First-principles data

r2SCAN+rVV10 gives cubic Cu(100)/cubic ScRh3(100) a work of separation of 4.07 J/m², a shortest distance across of 2.50 Å and a contact potential of -0.312 eV. r2SCAN+rVV10 with HSE06 band edges gives cubic Ir2P(111) on trigonal La2O3(0001) (remark: this method failed a lab check: a barrier's change between two metals on one substrate) an electron barrier of 2.02 eV and a hole barrier of 3.25 eV. r2SCAN gives MgS (magnesium sulfide) (F-43m) a volume of 22.7 Å³/atom. In experiments on MgS (Fm-3m), the volume is 17.61 Å³/atom (diffraction). r2SCAN+rVV10 with HSE06 band edges gives Pm-3m KMgF3(110) on Pm-3m LaAlO3(110), fit 3 a valence offset (film less substrate) of -3.54 eV and a conduction offset (film less substrate) of 1.39 eV. r2SCAN+rVV10 gives orthorhombic PdS2(001)/orthorhombic BaNb2O6(021) a work of separation of 0.340 J/m², a shortest distance across of 2.62 Å and an interface dipole of 0.331 eV. r2SCAN+rVV10 predicts that C2/c Ba2ZnO3(010) on F-43m InP(110) has a work of separation of 0.572 J/m², a shortest distance across of 2.07 Å and an interface dipole of -2.21 eV. r2SCAN+rVV10 with HSE06 band edges gives an orthorhombic BaSiO3(001)/cubic InP(110) stack a valence offset (film less substrate) of -2.35 eV and a conduction offset (film less substrate) of 2.73 eV. r2SCAN predicts that CsZr2N3 (P-3m1) has a shear modulus of 75 GPa and a Young's modulus of 189 GPa.